K2NaH2F in Cm was studied in DFT-HSE06, where its hole mass (harmonic mean over directions) equals 3.808 m_e.
Within TM, rutile SnO2 in P42/mnm is found to have a theoretical band gap of 1.11 eV. Measurements on it find a band gap of 3.6 eV (bulk).
Within MS2, the magnesium zinc antimonide MgZn2Sb2 in P-3m1 is found to have a density of states within about 0.2 eV of the Fermi level of 0.175 states/eV per atom.
Within PBEsol0, MgSSe4Zn4 in R3m is found to have a theoretical smallest direct gap of 3.184 eV.
Within GFN1-xTB (tight binding), the sodium copper silver chloride NaCu2Ag3Cl6 in C2 is found to have a volume of 24.5 Å³ per atom.
Within DFT-PBEsol, monoclinic Ga2Se3 (ε_biax = +4.5% in the (010) plane, all other strains zero) (remark: without LO-TO splitting) is found to have a highest zone-center phonon frequency of 267 cm⁻¹.
PbCdSnS3 in P3m1 (-0.75% biaxial strain in the (0001) plane) was studied in SevenNet-0 (machine-learned potential) (remark: without LO-TO splitting), where its highest zone-center phonon frequency equals 250 cm⁻¹.
Within DFT-PBEsol, the barium strontium fluoride BaSrF2 in C2/m is found to have a theoretical band gap of 0.00 eV.
S4Se6Sn4Ti in P3m1 (biaxial ε∥ = +0.75%, (0001) plane) was studied in vdW-DF3-opt1, where its volume equals 23.9 Å³ per atom.
Within DFT-r2SCAN, the lithium oxide Li2O in P4_2/mnm (biaxial ε∥ = -1.2%, (110) plane) (remark: without LO-TO splitting) is found to have a highest zone-center phonon frequency of 730 cm⁻¹. As measured, unstrained Li2O (antifluorite, Fm-3m) has a highest zone-centre phonon of 520 cm⁻¹ (powder, Raman spectroscopy).
Within DFT (LDA), Mo2STe3 in P-3m1 is found to have a volume of 22.2 Å³ per atom.
intermetallic Ti2MnIn in Cmmm was studied in WC, where its density of states within about 0.4 eV of the Fermi level equals 0.609 states/eV per atom.